DFT results

Formula  Method  Average volume per atom [Å³/atom]  experiment
sanbornite (BaSi2O5)  GGA-PBE  16  volume = 15.05 Å³/atom (diffraction)